Simulation summary

Q: What does PBE give for MgO (+1.5% [111] uniaxial strain)?
A: The mh* (harmonic average over directions) is 0.849 m₀, the E(ε) − E(0) is 2.065 meV/atom and the uniaxial stress (+ tensile, − compressive) is 4.831 GPa.

Task: estimate the LDA result for Al3B5N8 (Pmm2) (pressure: 1 GPa).
Answer: calculated minimum direct band gap 3.622 eV

Task: estimate the PET-MAD-S 1.6+D3(BJ) (machine-learned potential) result for stannite-type Cu2CdSnSe4 (+2% [110] uniaxial strain).
Answer: E(ε) − E(0) 1.663 meV/atom and uniaxial stress (+ tensile, − compressive) 1.108 GPa

Task: estimate the PET-OMat-S (machine-learned potential) result for LaBiAl2O6 (I-42m).
Answer: lowest optical phonon frequency at Γ (imaginary shown as negative) -120.6 cm⁻¹

Task: estimate the PBEsol result for Pb (Fm-3m).
Answer: unit-cell parameter a 4.925 Å, mass density 11.52 g/cc and average nearest-neighbor distance 3.482 Å
Measurements on it find a = 4.95 Å (cF4, 298 K) and a density of 11340 kg/m³ (sheet).

Q: What does PBEsol give for ordered Mg0.25Cd0.5Zn0.25S (Pm) (ε_biax = +2.4% in the (001) plane, all other strains zero)?
A: The average nearest-neighbor distance is 2.445 Å, the shortest Cd–X distance (X in the first shell) is 2.526 Å and the first-shell Cd bond distance (max.) is 2.567 Å.

Task: estimate the Vashishta (force field) result for SiO2 (Pccn) ((100) plane strained biaxially by +3%).
Answer: cell volume per atom 14 A^3/atom
Measurements on unstrained SiO2 (P3221) find a volume of 12.57 Å³/atom (diffraction).

Q: What does GW (G₀W₀@PBE) give for InGaAlP3 (P3m1)?
A: The calculated minimum direct band gap is 1.810 eV.

Task: estimate the PBEsol result for ordered Hf0.5Ti0.5O2 (P4/nbm) ((001) plane strained biaxially by -0.8%) (remark: doubtful).
Answer: mh* (harmonic average over directions) 2.696 m₀

Task: estimate the LAK result for Hf2VNiSi4 (Pm) (remark: doubtful: it includes the strain energy of another functional's geometry).
Answer: ΔHf -0.3 eV/atom

Task: estimate the MACE-MPA-0 (machine-learned potential) result for rhombohedral Ba2BiTaO6 ((0001) plane strained biaxially by +2%).
Answer: E(ε) − E(0) 9.279 meV/atom and average in-plane normal stress (+ tensile, − compressive) 4.504 GPa

Task: estimate the LDA result for Mn2RuCo (Pmmm) (at the lattice parameters of Mn2FeCo).
Answer: magnetic moment per atom 0.8 μB per atom

Task: estimate the PBE result for Nb3WO8 (P2/m) ((001) plane strained biaxially by -2%).
Answer: cell volume per atom 12 A^3/atom

Q: What does PBEsol give for GaAs ([110], [001] shear strain component = +3%) (remark: without LO-TO splitting)?
A: The maximum zone-center phonon frequency (no LO-TO splitting) is 267 cm⁻¹.
Experiment gives unstrained GaAs (F-43m) a highest zone-centre phonon of 269 cm⁻¹ (far-infrared ellipsometry).

Task: estimate the PBE+D3(BJ) result for CdSnN2 (P3m1) (pressure: 3 GPa).
Answer: cell volume per atom 15 A^3/atom

Task: estimate the LDA result for Ga2BAl3N6 (P31m) ((0001) plane strained biaxially by -2%).
Answer: calculated minimum direct band gap 3.645 eV

Q: What does HSE06@PBE give for Sn2SSe3 (P3m1)?
A: The calculated minimum direct band gap is 1.538 eV.

Q: What does r2SCAN give for CoAl3 (P4/mmm) ((001) plane strained biaxially by +0.8%)?
A: The DOS within ~0.2 eV of EF is 0.416 states/eV per atom, the Fermi-surface average of vF is 6.043 10⁵ m/s, the E(ε) − E(0) is 1.268 meV/atom and the average in-plane normal stress (+ tensile, − compressive) is 1.859 GPa.

Task: estimate the PBE result for tetragonal PbTiO3 ((110) plane strained biaxially by -1.2%).
Answer: lattice strain Δd/d0 of the (110) planes 0.519 %

Task: estimate the RPBE result for ordered Pd2Si0.5Ge0.5 (P-6m2).
Answer: DOS within ~0.2 eV of EF 0.515 states/eV per atom

Q: What does MACE-MPA-0 (machine-learned potential) give for Ti3Pt3GeSi2 (P-62m)?
A: The cell volume per atom is 15 A^3/atom.

Q: What does PBE give for Pb3HfZr2O9 (P4/mmm) (remark: doubtful)?
A: The electron band mass is 0.28 m₀.

Task: estimate the PET-OMAD-S (machine-learned potential) result for Ta2WCN2 (Amm2) (-1.5% [010] uniaxial strain).
Answer: cell volume per atom 11 A^3/atom

Q: What does PBE give for HfZrTi2S8 (Cmm2) (+2% biaxial strain in the (001) plane) (remark: doubtful)?
A: The electron band mass is 0.42 m₀.

Q: What does PET-OMAD-S (machine-learned potential) give for In4Ga2Sb3As3 (P-4m2) (uniaxial ε_[110] = +3%, ε⊥ = 0)?
A: The E(ε) − E(0) is 5.508 meV/atom and the uniaxial stress (+ tensile, − compressive) is 1.986 GPa.

Task: estimate the r2SCAN result for ordered Hf0.75Ti0.25O2 (P-43m).
Answer: cell volume per atom 11 A^3/atom

Q: What does PBEsol give for L12 Ni3Fe (remark: doubtful)?
A: The Fermi-surface average of vF is 3.255 10⁵ m/s.

Q: What does SevenNet-0 (machine-learned potential) give for PtRhNiAl3 (P3m1) (remark: without LO-TO splitting)?
A: The maximum zone-center phonon frequency (no LO-TO splitting) is 266 cm⁻¹.

Task: estimate the r2SCAN result for Sn2Ge3Si3 (Cm) (-1.2% uniaxial strain along [100]) (remark: doubtful: so small a gap may close between the k-points).
Answer: calculated bandgap energy 0.0 eV

Task: estimate the Stillinger-Weber (force field) result for ordered Cd0.5Hg0.5Se (R3m).
Answer: cell volume per atom 28 A^3/atom

Task: estimate the PBEsol+D3 result for rock-salt BP.
Answer: DOS within ~0.2 eV of EF 0.374 states/eV per atom and Fermi-surface average of vF 10.93 10⁵ m/s

Task: estimate the PBE result for zinc-blende SnC (F-43m).
Answer: cell volume per atom 17 A^3/atom